First-principles data

## Pd₅PtMn₂ (P4/mmm)
DFT-PBEsol results
atomic volume: 14 Å3/atom

## Nb₄CN₃ (Cmmm), keeping the Hf₄CN₃ lattice
DFT-PBE results
density of states N(E) averaged over approximately EF ± 0.2 eV: 0.458 states/eV per atom

## Al₂In₂PAs₃ (Cm)
HSE06@PBE results
calculated electronic band gap: 1.6 eV

## BiNbTe4 (P21/m)
DFT-PBE results
remark: doubtful: it includes the strain energy of another functional's geometry
formation energy from the elements: -0.2 eV per atom

## SnMo₃Se₈ (P-6m2)
rev-vdW-DF2 results
formation energy from the elements: -0.5 eV per atom

## NaLaSi4 (Pmmm)
PET-OMat-S (machine-learned potential) results
atomic volume: 22 Å3/atom

## Na₃CsSe₆ (Cm)
PET-MAD-S 1.6 (machine-learned potential) results
lowest q = 0 optical phonon frequency ν_opt (minus sign if imaginary): 30.60 cm^-1

## CdHgTe₂ (R3m)
PET-OMat-S+D3(BJ) (machine-learned potential) results
C44: 10.17 GPa
polycrystalline Poisson's ratio ν (Hill average): 0.364
longitudinal sound speed in the polycrystalline material: 2.859 km/s
shear sound speed (polycrystalline): 1.323 km/s
Debye temperature derived from elastic moduli: 135.7 K

## Bi₂ZnO₆ (P4₂/mnm)
PET-OMat-S (machine-learned potential) results
atomic volume: 14 Å3/atom

## In3AlO6 (R3)
DFT-r2SCAN results
remark: doubtful: it includes the strain energy of another functional's geometry
formation energy from the elements: -2.1 eV per atom

## MoWN₂ (P3m1), under biaxial strain of -1.6% in the (0001) plane
DFT-r2SCAN results
density of states N(E) averaged over approximately EF ± 0.2 eV: 0.317 states/eV per atom
strain energy per atom: 13.55 meV per atom
mean in-plane stress (negative in compression): -13.52 GPa

## AlGaScN₃ (P3m1)
DFT-PBE results
atomic volume: 12 Å3/atom

## alpha-calcium pentafluoroaluminate, +4.5% shear, axes [001] and [010]
DFT-PBE results
average electron effective mass: 0.57 m_0

## ZnAuMn₂ (P4/mmm)
DFT-PBE results
remark: doubtful: it includes the strain energy of another functional's geometry
formation energy from the elements: 0.1 eV per atom

## Sb₂S₃ (diantimony trisulfide), sheet, under an in-plane biaxial strain of +1.5%
optB88-vdW results
ionization potential: 5.7 eV

## FeCoNi2 (I-4m2)
EAM (force field) results
atomic volume: 11 Å3/atom

## Al2InGa3N3As3 (P31m)
DFT (LDA) results
density of states N(E) averaged over approximately EF ± 0.4 eV: 0.186 states/eV per atom

## Cd3MnFeO5 (Cm)
PBE+U results
magnetization M: 0.0 Bohr magnetons per atom

## WHfN₂ (P-6m2)
DFT-PBEsol results
formation energy from the elements: -1.0 eV per atom

## SnAlCoMn (F-43m)
DFT-PBEsol results
magnetization M: 1.1 Bohr magnetons per atom

## W (wolfram)
rSCAN results
density of states N(E) averaged over approximately EF ± 0.2 eV: 0.448 states/eV per atom
mean magnitude of the group velocity on the Fermi surface: 8.369 10⁵ m/s

## Al₃GaN₄ (Pm)
DFT-PBE results
calculated electronic band gap: 3.6 eV
lab value: Al3GaN4 (alloy, P63mc): band gap = 5.2 eV (film, doped, 295 K, photoluminescence)

## AgCoY₂ (P4/mmm), keeping the Ca₂CoAg lattice
DFT-PBEsol results
calculated electronic band gap: 0.0 eV

## B₂AsPO₈ (I-4)
MACE-MPA-0 (machine-learned potential) results
bulk elastic modulus: 49 GPa